Calculated properties

At the r²SCAN level, Ga3Si5P2 (I-4m2, tetragonal) shows a mean atomic volume of 21 A^3/atom.

According to r²SCAN, Tl2PbS2 (R-3m) has a mean atomic volume of 30 A^3/atom.

At the r2SCAN+rVV10 level, K3NbWO7 (Cmc21, orthorhombic) shows a mean atomic volume of 14 A^3/atom.

According to r2SCAN+rVV10, CsSb2Br7 (I4/mmm, tetragonal) has a mean atomic volume of 34 A^3/atom.

At the r2SCAN+rVV10 level, SrNi2Ge (P63/mmc, hexagonal) shows a mean atomic volume of 19 A^3/atom.

At the r²SCAN level, HgCl2 (Pnma, orthorhombic) shows a mean atomic volume of 28 A^3/atom. As measured, it has a volume of 27.37 Å³/atom (diffraction).

According to r²SCAN, CsGa(SeO3)2 (R-3m, rhombohedral) has a mean atomic volume of 17 A^3/atom. When CsGa(SeO3)2 (C2/m) is measured, the volume is 16.47 Å³/atom (173 K, diffraction).

At the r²SCAN level, matlockite (PbClF) (P4/nmm) shows a mean atomic volume of 20 A^3/atom. In experiments on it, the volume is 20.32 Å³/atom (diffraction).